First-principles data

lanthanum nickel silicide (La3Ni4Si4) [Immm, #71], (001) in-plane biaxial strain of -0.5% | PBEsol | average volume per atom 17.8 Å3/atom
chalcopyrite AgInTe2 | r²SCAN+D3(BJ) | average volume per atom 33.5 Å3/atom [experiment: volume 33.02 Å³/atom (diffraction)]
Al4TeSeS2 [P3m1, #156], -0.75% [1-100] uniaxial strain | PBE+D3(BJ) | average volume per atom 24.1 Å3/atom
titanium tungsten oxide (TiWO5) [Amm2, #38], (001) in-plane biaxial strain of +2.4% | PBEsol | average volume per atom 13.4 Å3/atom
ZrTiNb2N4 [R3m] | r2SCAN | average volume per atom 10.8 Å3/atom
scandium lutetium tantalum oxide (ScLuTa2O8) [P2, #3], +1.5% [001] uniaxial strain | PET-OMat-S (machine-learned potential) | average volume per atom 12.4 Å3/atom
sodium lithium sulfide (Na2LiS3) [Amm2, #38], at a pressure of 3 GPa | PET-OMat-S+D3(BJ) (machine-learned potential) | average volume per atom 18.2 Å3/atom
tantalum chromium boride (Ta2CrB2) [P4/mbm, #127] | r2SCAN | average volume per atom 11.3 Å3/atom
Zr-Cd compound Zr2Cd [I4/mmm, #139] | r2SCAN | average volume per atom 22.1 Å3/atom
Cs2AgScCl6 [Fm-3m] | MACE-MPA-0 (machine-learned potential) | average volume per atom 29.9 Å3/atom
HAlO2 [Cmc21, #36], (010) in-plane biaxial strain of +1.6% | LDA | average volume per atom 7.6 Å3/atom [experiment: unstrained HAlO2 (Cmc21): volume 8.16 Å³/atom (diffraction)]
InGa2P3 [P3m1] | PET-OMat-S (machine-learned potential) | average volume per atom 22.7 Å3/atom
manganese tantalum platinum nitride (Mn6TaPtN2) [P4/mmm, #123] | PBE (remark: doubtful) | average volume per atom 11.5 Å3/atom
BiSbSeTe2 [R3m, #160] | PET-OMat-S+D3(BJ) (machine-learned potential) | average volume per atom 30.6 Å3/atom
In3AlO6 [R3] | SevenNet-l3i5 (machine-learned potential) | average volume per atom 12.0 Å3/atom
SC16 AlAs | PBEsol | average volume per atom 21.0 Å3/atom [experiment: AlAs (F-43m): volume 22.67 Å³/atom (diffraction)]